Calculated properties

optB88-vdW run on B1 YN, +3% [001] uniaxial strain finished: lowest optical phonon frequency at Γ (imaginary shown as negative) = -63.14 cm-1
PBEsol+DMFT run on TiPd5P (space group P4/mmm, No. 123) finished: largest local d moment surviving at long times in the paramagnet = 0.253 μ_B, largest equal-time local magnetic moment of any d shell = 1.594 μ_B, QP mass enhancement = 1.177
SevenNet-l3i5 (machine-learned potential) run on Ba2RuCdO6 (space group C2/m, No. 12) finished: highest Gamma-point phonon wavenumber of the calculated cell = 676.1 cm-1
HISS run on CaLa2Cd3 (space group P4/mmm, No. 123) finished: calculated band gap = 0.0 eV
DFT-r2SCAN run on CaGeO3 (space group R-3, No. 148) finished: lowest optical phonon frequency at Γ (imaginary shown as negative) = 191.5 cm-1, one-third of the trace of the high-frequency dielectric tensor = 3.545, polarization-averaged long-wavelength refractive index = 1.883, Δn (ne − no) = -0.065
DFT-r2SCAN run on Ba2MgIn3 (space group Cm, No. 8), ε_biax = -1.5% in the (001) plane finished: unit-cell edge length a = 12.11 Å, lattice constant b = 5.157 Å, unit cell dimension c = 8.607 Å, density = 5.499 g/cm^3, mean nearest-neighbour distance = 3.184 Å, d_min(Ba–first shell) = 3.521 Å
DFT-PBEsol run on RbBC (space group P63/mmc, No. 194) finished: lowest optical phonon frequency at Γ (imaginary shown as negative) = 66.19 cm-1
MACE-MPA-0+D3(BJ) (machine-learned potential) run on YVO4 (space group I41/amd, No. 141) finished: volume = 14 Å^3/atom; vs measured: volume = 13.28 Å³/atom (diffraction)
optB88-vdW run on TaNiGa (space group F-43m) (remark: doubtful: the gap is so narrow that the bands may be inverted) finished: me* = 0.22 m0
DFT-r2SCAN run on HfZn7 (space group Fm-3m) finished: volume = 16 Å^3/atom
DFT-HSE06 run on Y2AuZn (space group P4/mmm) finished: lowest optical phonon frequency at Γ (imaginary shown as negative) = 73.19 cm-1
MACE-MPA-0 (machine-learned potential) run on ordered Mg0.5Hg0.5Se0.25Te0.75 (space group P3m1, No. 156) finished: C44 = 10.91 GPa, isotropic Poisson ratio (VRH) = 0.333, isotropic aggregate VP = 3.044 km/s, polycrystalline shear wave velocity = 1.523 km/s, Debye temperature from elastic constants = 156.4 K
DFT-HSE06 run on SrCuP (space group P63/mmc, No. 194), lattice parameters set to BaCuP values (remark: doubtful) finished: calculated smallest direct gap = 0.626 eV
DFT-HSE06 run on TiGaSi (space group Cmcm, No. 63), ε_biax = +1.2% in the (001) plane finished: calculated band gap = 0.0 eV
DFT-r2SCAN run on LuHf3Pd4 (space group Cm, No. 8) finished: density = 12.44 g/cm^3, mean nearest-neighbour distance = 2.762 Å, unit-cell edge length a = 6.757 Å, lattice constant b = 8.778 Å, unit cell dimension c = 5.397 Å, β (conventional cell) = 108.6 °
PET-MAD-S 1.6 (machine-learned potential) run on D022 TaPd3 (space group I4/mmm, No. 139) finished: lowest optical phonon frequency at Γ (imaginary shown as negative) = 119.3 cm-1
HSE12 run on Zr2TaSi2 (space group P4/mbm, No. 127) finished: density of states within about 0.2 eV of the Fermi energy = 0.265 states/eV per atom
DFT-PBEsol run on ScBiO4 (space group Cmmm, No. 65) finished: heat of formation = -2.0 eV per atom
r2SCAN+D3(BJ) run on 3R-WS2 (space group R3m, No. 160), shear strain of +3% between the [1-100] and [11-20] directions (remark: without LO-TO splitting) finished: top zone-centre optical mode = 438 cm-1; vs measured: WS2 (P63/mmc): highest zone-centre phonon = 438 cm⁻¹ (at 300 K, by infrared reflectance, on a pressed pellet)
DFT-PBEsol run on Pb4MgSe2Te3 (space group R3m, No. 160) finished: calculated smallest direct gap = 0.546 eV
DFT-PBEsol run on Ti3VSi2 (space group Cmmm, No. 65) finished: lowest optical phonon frequency at Γ (imaginary shown as negative) = 177.5 cm-1, electron-phonon coupling strength λ = 0.434, mean free path of electrons at 300 K = 3.147 nm
DFT (LDA) run on cubic BN, +2% [001] uniaxial strain finished: one-third of the trace of the high-frequency dielectric tensor = 4.546, polarization-averaged long-wavelength refractive index = 2.132, Δn (ne − no) = 0.026; vs measured: unstrained BN (cubic (zincblende), F-43m): refractive index = 2.117 (at 589 nm, 300 K); unstrained BN (cubic, F-43m): electronic permittivity = 4.5 (300 K); unstrained BN (hexagonal layered (hBN), P63/mmc): size of the birefringence = 0.9 (single crystal, at 250 nm, optically negative, imaging spectroscopic ellipsometry)
DFT (LDA) run on CsNaTiO3 (space group Cmcm, No. 63) finished: calculated band gap = 3.4 eV
DFT-HSE06 run on InGa3P2Sb2 (space group R3m), +4.5% shear strain between [11-20] and [1-100] finished: calculated band gap = 0.0 eV
BEEF-vdW run on SnGeSi (space group C2/m) finished: calculated band gap = 0.0 eV
DFT-PBEsol run on Sr2IrGe (space group R3m, No. 160) finished: basal-plane resistivity scaling figure of merit (ρ0λ) = 12.67 10⁻¹⁶ Ω m², isotropic Poisson ratio (VRH) = 0.344
r2SCAN+D3(BJ)-ATM run on AlNbO4 (space group P2/c) finished: lowest optical phonon frequency at Γ (imaginary shown as negative) = 157.2 cm-1, one-third of the trace of the high-frequency dielectric tensor = 4.637, polarization-averaged long-wavelength refractive index = 2.154
DFT-r2SCAN run on BaPbC4N4S4 (space group C2) finished: highest Gamma-point phonon wavenumber of the calculated cell = 2089 cm-1, mixing energy relative to PbC2N2S2 and BaC2N2S2 in the C2/c structure = 5.485 meV atom⁻¹
DFT-PBEsol run on ordered OsSi0.75Ge0.25 (space group R3, No. 146) finished: lowest optical phonon frequency at Γ (imaginary shown as negative) = 118.1 cm-1
PET-MAD-S 1.6 (machine-learned potential) run on ordered Ga0.5Al0.5P0.5Sb0.5 (space group R3m, No. 160) finished: bulk modulus K = 64 GPa
DFT (LDA) run on ordered Sn2.5Si1.5C (space group R3m, No. 160) finished: density of states within about 0.2 eV of the Fermi energy = 0.475 states/eV per atom
BLYP+D3 run on SrInP (space group P3m1) finished: lowest optical phonon frequency at Γ (imaginary shown as negative) = 96.61 cm-1